First-principles data

1. LiCa2LaTi4O12 (I4/mmm), at 8 GPa: LDA CBM effective mass 0.52 m₀
2. NiFe (Pm-3m): PBE net spin moment 1.76 μB/atom [experimental value: Fe0.5Ni0.5 (alloy, Fm-3m): saturation moment per atom 1.56 μB (single crystal, 300 K, disordered, volume magnetization)]
3. HfSiC2 (P6_3mc, no. 186): PBE mean atomic volume 13.3 Å³/atom
4. BaSnTe2 (barium tin telluride) (R-3m, no. 166), at the lattice parameters of BaHgTe2: LDA calculated direct gap Eg,dir 1.077 eV
5. CaMg2PBi (P3m1, no. 156): PBEsol a-axis lattice constant 4.470 Å, lattice parameter c 7.255 Å, crystal density 4.347 g/cm^3, mean distance to the closest neighbouring atom 2.754 Å, shortest center-to-vertex distance in the Mg coordination polyhedron 2.605 Å, first-shell Mg bond distance (max.) 2.813 Å
6. AuNiIn intermetallic (P6_3/mmc, no. 194): revPBE (remark: doubtful: it includes the strain energy of another functional's geometry) formation energy from the elements 0.01 eV per atom
7. Ge3Sn3N8 (P-6, no. 174): PBE (remark: without LO-TO splitting) maximum zone-center phonon frequency (no LO-TO splitting) 819 cm⁻¹
8. c-BN: LDA calculated direct gap Eg,dir 8.881 eV [experimental value: BN (hexagonal (layered), P63/mmc): smallest direct gap 6.42 eV (film, 300 K, photocurrent excitation spectroscopy)]
9. Na4MgTe2Cl2 (I4/mmm, no. 139), uniaxial strain ∥ [110]: -2.25%: PBE (remark: doubtful) first-shell Cl bond distance (max.) 2.977 Å
10. monoclinic WO3 (P2_1/c, no. 14), +2% biaxial strain parallel to (001): PBEsol E_strain 2.748 meV/atom, average in-plane stress (tensile positive) 1.051 GPa
11. In2AsSb (P4mm, no. 99), P4mm before relaxation: SevenNet-l3i5 (machine-learned potential) formation energy from the elements 0.00 eV per atom
12. alpha-MoTe2: r2SCAN+rVV10 min. optical phonon freq. at Γ (imag. as negative) 23.62 cm⁻¹